1. TaGe2Sb [R3m], (11-20) surface, 3.7 Å film: DFT-PBEsol surface energy γ 0.91 J/m2
2. Ta₃Ge₅Si [No. 5]: DFT (r2SCAN) density of states within about 0.2 eV of the Fermi energy 0.363 states/eV per atom
3. Bi2TeSe2 [C2/m], sheet, 2 layers: PBE+D3(BJ) electron affinity (EA) 4.77 eV
4. GaAlAs2 [Cm], (010) surface, 4.0 Å film: MS2 E_vac − E_VBM 5.64 eV
5. TaNbN2 [P-6m2]: DFT-PBEsol lattice parameter a 2.931 Å, c lattice constant 17.18 Å
6. Ru₂CuAl [No. 31]: MACE-MPA-0 (machine-learned potential) average volume per atom 13.4 A^3/atom
7. Tl3Br2I [P-6m2]: DFT-PBEsol hole eff. mass (directional harmonic avg.) 0.295 m₀, Hill shear modulus 5.72 GPa, Young's modulus E in the Hill approximation 15.66 GPa, c11 21.28 GPa, c12 16.41 GPa
8. IrPd₂NiGe₂ [No. 115], (001) face, 6.4 Å film: DFT-PBE density of states within about 0.2 eV of the Fermi energy 0.695 states/eV per atom
9. ordered W₀.₇₅Mo₀.₂₅Si₂ [No. 47]: DFT-PBE lattice parameter a 3.229 Å, b-axis lattice constant 6.451 Å, c lattice constant 7.868 Å
10. MgSn3O4 [Amm2], sheet, 2 layers: MACE-MPA-0+D3(BJ) (machine-learned potential) cleavage energy Ecl 0.51 J/m2
11. wurtzite AlN [No. 186], (101̄0) face, 5.4 Å film: DFT (LDA) electron affinity (EA) 3.29 eV; vs experimental value: AlN (P63mc): electron affinity = 1.9 eV
12. HfSe₂, vanadium-on-hafnium substitution in a sheet, 1 in 12: DFT (r2SCAN) (remark: doubtful) M_tot per cell 1.036 μB
13. face-centered cubic Al, (110) face, 4.3 Å film: PBEsol+D3(BJ) vacuum work function 4.27 eV; vs experimental value: work function = 4.3 eV (fcc, (110) face, ultraviolet photoemission)
14. TiPdSi₂ [No. 11], (010) face, 3.5 Å film: PW91 vacuum work function 4.40 eV
15. ordered Mg₀.₈Zn₀.₂O [No. 12], (100) face, 8.6 Å film: DFT-PBEsol E_vac − E_VBM 4.37 eV
16. TlGa₃Ge₄Te₄ [No. 8], sheet, 2 layers: PET-OMat-S+D3(BJ) (machine-learned potential) cleavage energy Ecl 0.33 J/m2